{"formula": "C", "sg": "No. 227", "xc": "rVV10", "compression modulus [GPa]": 426, "experimental value": "bulk modulus = 442 GPa (diamond, isothermal)"}
{"formula": "NaCl-type TbN", "xc": "HSEsol", "compression modulus [GPa]": 181, "experimental value": "bulk modulus = 176 GPa (high-pressure X-ray powder diffraction to 43 GPa)"}